Task: estimate the TPSS result for magnesium germanium nitride (space group R3m, rhombohedral).
Answer: calculated bandgap 0.30 eV
Measurements on MgGeN2 (Pna21) find a band gap of 4.28 eV (film, optical transmittance).

Task: estimate the DFT (PBEsol) result for AlInGa2O6 (space group R3, rhombohedral).
Answer: formation energy -2.11 eV per atom

Task: estimate the PBE+D3(BJ) result for ordered SnS1.5Se0.5 (space group P3m1, trigonal) (lattice fixed to that of W2S3Se).
Answer: calculated bandgap 0.00 eV

Q: What does r2SCAN meta-GGA give for spinel GeFe2O4 ((110)-plane biaxial strain: -1.2%)?
A: The total magnetic moment per atom is 1.14 μ_B/atom.

Q: What does PBE+U give for Cs3FeNi2F9 (space group P63/mmc, hexagonal)?
A: The lattice parameter a is 6.189 Å and the unit-cell parameter c is 14.74 Å.

Q: What does DFT (PBEsol) give for ordered Ge0.7Si0.3 (space group R3m, rhombohedral) (uniaxially strained by -1% along [11-20])?
A: The total energy per atom referenced to zero strain is 0.936 meV/atom and the uniaxial stress (tension positive) is -1.343 GPa.

Task: estimate the PET-OMAD-S (machine-learned potential) result for Au (space group Im-3m).
Answer: total energy with respect to the face-centered cubic phase 20.02 meV/atom

Task: estimate the DFT (PBE) result for GeSi5C6 (space group P3m1, trigonal) (lattice fixed to that of SnSi5C6).
Answer: average nearest-neighbor distance ⟨dNN⟩ 1.941 Å and average distance from the Ge site to its 4 nearest neighbors 1.993 Å

Task: estimate the rigid-ion Morse (force field) result for MgZnO2 (space group P-6m2) (-0.8% uniaxial strain along [0001]).
Answer: average volume per atom 11.0 Å³/atom

Task: estimate the r2SCAN meta-GGA result for Hf2ZrTi2N5 (space group R3m) (+1.5% biaxial strain in the (0001) plane).
Answer: electronic DOS in a window of about ±0.2 eV centered on the Fermi energy 0.331 states/eV per atom

Task: estimate the DFT (PBE) result for Mn3AlC (space group Pm-3m, cubic) (non-spin-polarized).
Answer: lattice parameter a 3.783 Å, density 6.249 g/cc and average nearest-neighbor distance ⟨dNN⟩ 2.048 Å
Experiment gives Mn3AlC (E2_1, Pm-3m) a = 3.872 Å.

Task: estimate the DFT-LDA result for ordered In0.25Al0.75 (space group P-6m2, hexagonal).
Answer: lowest q = 0 optical phonon frequency ν_opt (minus sign if imaginary) 32.68 cm^-1